| Formula | Symmetry | Case | expt. | Method | Remark | Result |
|---|---|---|---|---|---|---|
| Li<sub>2</sub>NaBO<sub>3</sub> | Pmmn, #59 | - | - | r²SCAN | - | bulk modulus 58 GPa |
| Bi<sub>3</sub>Au<sub>2</sub>Na<sub>3</sub> | Cmcm, #63 | (110) facet | - | r²SCAN | - | surface energy 0.34 J/m2 |
| ZnNi<sub>2</sub>Ge<sub>2</sub> | P-3m1, #164 | (11-20) facet, non-spin-polarized | - | r²SCAN | - | work function 4.70 eV |
| NiPSe<sub>3</sub> | C2/m, #12 | - | - | r²SCAN+rVV10 | - | density 5.05 g/cm³; energy above competing phases -41 meV/atom; cohesive energy 3.59 eV/atom |
| GaIn<sub>3</sub>Te<sub>4</sub> | I-42m, #121 | (110) facet | - | RPBE | may be polar | surface energy 0.22 J/m2 |
| Al<sub>2</sub>MgAs<sub>2</sub> | R-3m, #166 | - | - | r²SCAN | - | formation energy -0.47 eV/atom |
| Co5Al3 | Cmmm | - | - | r²SCAN | - | net magnetic moment 0.75 μB/atom |
| Gd4O4(BO3)Cl | P21/c | - | - | an estimate of Ce³⁺'s light (r²SCAN+U ΔSCF and a learned potential's force constants) | - | estimated Stokes shift of Ce³⁺ 0.31 eV; estimated width of each of Ce³⁺'s two emission bands at 300 K 237 meV |
| WK<sub>2</sub>O<sub>4</sub> | C2/m, #12 | atoms: as cut, against: water | - | G₀W₀@r²SCAN | - | theoretical band gap by G0W0 7.37 eV |
| Zr3PdGa3 | Cmcm | - | - | r²SCAN | - | density 7.59 g/cm³; energy above competing phases 69 meV/atom; cohesive energy 4.94 eV/atom; states at Fermi level 0.86 per eV per atom |
| Mn5Al | P2/m | (110) surface | - | r²SCAN | - | surface energy 1.75 J/m2 |
| ZnN<sub>6</sub> | P2<sub>1</sub>/c, #14 | Na-for-Zn substitution (Na<sub>Zn</sub>) | - | r²SCAN+rVV10, against HSE06's band edges | - | defect's donor level, below the conduction-band bottom 2.07 eV; defect's acceptor level, above the valence-band top 3.40 eV; defect's deepest level, from the nearer band edge 2.07 eV; peak of the defect's emission 0.58 eV; defect's classical barrier to capture 0.03 eV |
| HgNi<sub>2</sub>Zr<sub>2</sub> | P4/mbm, #127 | - | - | r²SCAN | - | formation energy -0.44 eV/atom |
| Al<sub>3</sub>IrZr<sub>2</sub> | R-3m, #166 | (11-20) facet | - | r²SCAN | - | surface energy 2.03 J/m2 |
| BeZnGe<sub>2</sub>N<sub>4</sub> | I-4, #82 | - | - | r²SCAN+rVV10 | - | net magnetic moment 0.00 μB/atom |
| MoZrO<sub>4</sub> | P2/c, #13 | - | - | r²SCAN+U+rVV10 | - | density 5.80 g/cm³; energy above competing phases 80 meV/atom |
| GaInO<sub>2</sub> | R-3m, #166 | F in an interstitial position (F<sub>i</sub>) | - | r²SCAN | with one O atom pushed out of its site | volume that one added F atom takes up 15.6 Å³ |
| MnNbP | Pnma, #62 | (013) facet | - | r²SCAN | - | surface energy 2.03 J/m2 |
| Mg<sub>2</sub>SiO<sub>4</sub> | Fd-3m, #227 | - | - | r²SCAN, with faces that a learned potential relaxed and DFT didn't | - | formation energy of a 5 nm particle, from slabs that a learned potential relaxed and DFT didn't -2.907 eV per atom |
| A15 W<sub>3</sub>Si | - | (110) facet | - | r²SCAN | - | work function 4.59 eV |
| A15 Mo<sub>3</sub>Ge | - | (210) facet | - | r²SCAN | - | work function 4.42 eV |
| Rb<sub>4</sub>SiS<sub>4</sub> | P4<sub>2</sub>/nmc, #137 | - | - | r²SCAN+rVV10 | - | volume 31.0 Å³/atom |
| ZnY<sub>3</sub>Si<sub>2</sub> | Pnma, #62 | - | - | r²SCAN | - | net magnetic moment 0.00 μB/atom |
| Hf<sub>3</sub>Ge<sub>2</sub> | P4/mbm, #127 | single indium impurity atom | - | r²SCAN | - | heat of solution of In on Ge's site 0.75 eV; heat of solution of In on Ge's site at saturation 0.90 eV; change of volume by one atom of In on Ge's site 8.3 Å³; binding energy of In on Ge's site with a vacancy -0.09 eV |
| Bi<sub>4</sub>SiSe<sub>7</sub> | P-3m1, #164 | H in an interstitial position (H<sub>i</sub>) | - | r²SCAN+rVV10, against HSE06's band edges | - | formation energy of interstitial H⁺ at the valence-band top -1.09 eV |
| InMnCuSe<sub>3</sub> | Cm, #8 | - | - | HSE | - | theoretical least direct gap 1.32 eV |
| ZnCaF<sub>4</sub> | I4<sub>1</sub>/a, #88 | - | - | HSE | - | theoretical least direct gap 7.76 eV |
| Al<sub>4</sub>Pt<sub>2</sub>Mn | R-3m, #166 | - | - | r²SCAN+rVV10 | - | largest atomic moment 3.63 μB; magnetisation 0.00 T; size of the spin polarisation at Fermi level 0.00 %; lead of parallel spins over the best other order -24 meV per magnetic atom |
| In<sub>3</sub>Te | Imma, #74 | - | - | r²SCAN+rVV10 | - | net magnetic moment 0.00 μB/atom |
| SnBaS<sub>3</sub> | Pnma, #62 | (111) facet | - | r²SCAN+rVV10 | - | surface energy 0.60 J/m2 |
| Ir<sub>4</sub>Na<sub>3</sub>Ge<sub>4</sub> | I-43m, #217 | (110) facet | - | GGA-PBEsol | - | surface energy 1.18 J/m2 |
| As2O5 | P212121 | - | volume 12.07 Å³/atom (diffraction) | r²SCAN | - | volume 12.3 Å³/atom |